Computed values

According to r²SCAN+U+rVV10, I4 Mn1 Pb1 in P2/m has a calculated energy band gap of 2.98 eV.
At the HSE06 with spin-orbit coupling level, SrAlGeH in P3m1 shows a calculated energy band gap of 0.77 eV.
According to r²SCAN+U, Na2 O11 Ta2 V2 in R3̄m has a calculated energy band gap of 2.86 eV.
According to r²SCAN+U+rVV10, H2 Mn1 O3 in Cm has a calculated energy band gap of 2.36 eV.
According to DD-r²SCANH with spin-orbit coupling, chalcopyrite CuAlSe₂ in I4̄2d has a calculated energy band gap of 2.53 eV. In the lab, it shows a band gap of 2.65 eV.
According to r²SCANh, Ba1 Bi2 O6 in P3̄1m has a calculated energy band gap of 2.76 eV. Experiment gives it an optical gap of 2.6 eV (diffuse reflectance).
According to PBE, NaMgCl3 in R-3 has a calculated energy band gap of 5.21 eV.
According to HSE06, Cd1 Po4 Sn1 Tl2 in I4̄2m has a calculated energy band gap of 0.30 eV.
At the r²SCAN level, Ag2 Se1 in Pnma shows a calculated energy band gap of 0.07 eV. Measurements on Ag2 Se1 (P212121) find a band gap of 0.08 eV (293 K).
At the HSE06 level, beta-Cd(OH)₂ shows a calculated energy band gap of 3.42 eV. Experiment gives Cd(OH)2 (P-3m1) a band gap of 4.45 eV (nanostructure, 40 nm, optical absorption).
According to r²SCAN+D4, Br4 H4 N1 P1 in P1̄ has a calculated energy band gap of 2.68 eV.
At the PBE level, Cr1 La1 O1 S2 in Pnma shows a calculated energy band gap of 0.79 eV.